Computed values

Formula  Space group  System  observed  Theory  Cell volume per atom [A^3/atom]
monoclinic HfPbO3  #12  -  HfPbO3 (Pbam): volume 13.97 Å³/atom (diffraction)  vdW-DF3-opt1  15.1
triclinic SnAlAgTeS3  #1  -  -  DFT-PBEsol  25.5
tetragonal HgS  #136  -  HgS (F-43m): volume 25.05 Å³/atom (diffraction)  MACE-MPA-0 (machine-learned potential)  28.6
AuIn2  Fm-3m  -  volume 22.91 Å³/atom (diffraction)  r2SCAN+SOC  23.4
tetragonal Sn2Ru2LaY  #99  -  -  DFT (LDA)  22.8
tetragonal LiRbTeO4  #82  -  -  DFT (r2SCAN)  18.5
orthorhombic Al4NAs3  #38  biaxial ε_∥ = +1%, (001) plane  -  SevenNet-l3i5 (machine-learned potential)  19.7
monoclinic La2Ca2O2S3  #12  -  -  MACE-MPA-0 (machine-learned potential)  23.4